In3Ga2AlSb6 in Cm by DFT-r2SCAN => calculated lowest direct bandgap 0.309 eV
SnGeSe₂, freestanding sheet by DFT-HSE06 => calculated lowest direct bandgap 1.667 eV
t-zirconia, uniaxial strain ∥ [100]: +1.6% by DFT (LDA) => calculated lowest direct bandgap 4.007 eV [lab value: ZrO2 (tetragonal, P42/nmc): smallest direct gap 5.87 eV (film, nanostructure, 5 nm layers in Al2O3 nanolaminate, Al2O3 absorption subtracted, optical transmission and reflection)]
ZrTiSn₂S₈, freestanding sheet by LAK => calculated lowest direct bandgap 1.515 eV
LaAgZnAs₂ in P3m1, No. 156, sheared by +3.6% between the [11̄00] and [0001] axes by HSE06@PBE => calculated lowest direct bandgap 0.801 eV
Y₂Se₂HI in Pmm2, No. 25 by HSE06@PBE => calculated lowest direct bandgap 1.263 eV
příbramite (CuSbSe2) in Pnma, +3% biaxial strain in the (001) plane by DFT-HSE06 => calculated lowest direct bandgap 1.083 eV
HfZrP₂Br₂, freestanding sheet by HSE06@PBE => calculated lowest direct bandgap 2.967 eV
ZrSiC₂ in P6₃mc, No. 186 by HSE06@PBE => calculated lowest direct bandgap 1.343 eV
BaSrMg₄Bi₄ in P3̄m1, No. 164 by GLLB-SC => calculated lowest direct bandgap 1.317 eV
rubidium bromide in Fm3̄m, No. 225, in the unit cell of KBr by GW (G0W0@PBEsol) => calculated lowest direct bandgap 7.088 eV [lab value: unstrained RbBr (Fm-3m): band gap 7.7 eV (single crystal)]
t-hafnium oxide, under 5 GPa by GLLB-SC => calculated lowest direct bandgap 7.855 eV [lab value: HfO2 (monoclinic, P21/c) at ambient pressure: smallest direct gap 5.61 eV (powder, 300 K, diffuse reflectance)]